Calculated properties

CsRbTe [P4/nmm, tetragonal], biaxial ε∥ = +1.5%, (001) plane by r2SCAN meta-GGA -> unit-cell edge length a 6.279 Å, c-axis length 8.652 Å, calculated density 3.368 g/cm³, average nearest-neighbor distance ⟨dNN⟩ 3.791 Å, min. Rb–1NN distance 3.744 Å, maximum first-shell bond length around rubidium 3.744 Å
In3Al4P4As3 [R3m, rhombohedral] by HSE12 -> CBM effective mass 0.34 m_0
AlP [P42/mnm, tetragonal] by r2SCAN meta-GGA -> formation energy per atom -0.68 eV atom⁻¹ [measured: AlP (F-43m): formation enthalpy = -166.5 kJ/mol (single crystal, 298 K)]
RuRh [P-6m2, hexagonal] by DFT (PBEsol) (remark: without LO-TO splitting) -> maximum zone-center phonon frequency (no LO-TO splitting) 252 cm⁻¹
Rb2SCl6 [Fm-3m] by r2SCAN meta-GGA -> mh* (harmonic average over directions) 2.171 m_0
Sr2PdIn3 [Cm, monoclinic] by r2SCAN meta-GGA -> volume per atom 27.7 Å3/atom
RbAcTe2 [P63/mmc, hexagonal] by HSE06 hybrid DFT -> wavenumber of the lowest-lying optical phonon at the Brillouin zone centre (negative if imaginary) 21.34 cm⁻¹
LaAu5F8 [I-4m2, tetragonal], at the lattice parameters of LaAg5F8 by r2SCAN meta-GGA -> calculated smallest valence-to-conduction band gap at the same k-point 0.713 eV
LaNiZn [P4/nmm, tetragonal] by DFT-LDA -> electronic DOS in a window of about ±0.2 eV centered on the Fermi energy 0.693 states/eV per atom
CoAgTe4 [P2/m] by r2SCAN meta-GGA -> unit-cell edge length a 5.282 Å, b lattice parameter 3.978 Å, c-axis length 7.410 Å, calculated density 7.227 g/cm³, average nearest-neighbor distance ⟨dNN⟩ 2.601 Å, β angle of the conventional unit cell 91.75 deg
Cu2GaAl2 [P-3m1] by DFT (PBEsol) -> electronic DOS in a window of about ±0.2 eV centered on the Fermi energy 0.298 states/eV per atom, Voigt–Reuss–Hill shear modulus 35.05 GPa, Young's modulus (Voigt–Reuss–Hill average) 95.00 GPa, C11 166.8 GPa, C12 99.72 GPa, C13 58.22 GPa
Zr7TiC2N2 [Imm2, orthorhombic] by OFR2 -> formation energy per atom -1.05 eV atom⁻¹
SiHF3 [Cmc21, orthorhombic], under 4.5 GPa by HSE06+D3 -> wavenumber of the lowest-lying optical phonon at the Brillouin zone centre (negative if imaginary) 72.68 cm⁻¹
BeZn4S5 [I-4m2, tetragonal] by DFT (PBEsol) -> volume per atom 18.1 Å3/atom
Pb4Sn2S2Te3Se [C2, monoclinic] by r2SCAN+SOC (remark: doubtful: it includes the strain energy of another functional's geometry) -> energy of mixing ΔE_mix (reference states: Pb2SnSSe2 and Pb2SnSTe2, both in space group Imm2) 6.416 meV atom⁻¹
InSe [I4/mcm, tetragonal] by rSCAN (remark: doubtful: it includes the strain energy of another functional's geometry) -> formation energy per atom -0.56 eV atom⁻¹ [measured: InSe (R3m): formation enthalpy = -118 kJ/mol, or -0.611 eV per atom (at 298 K)]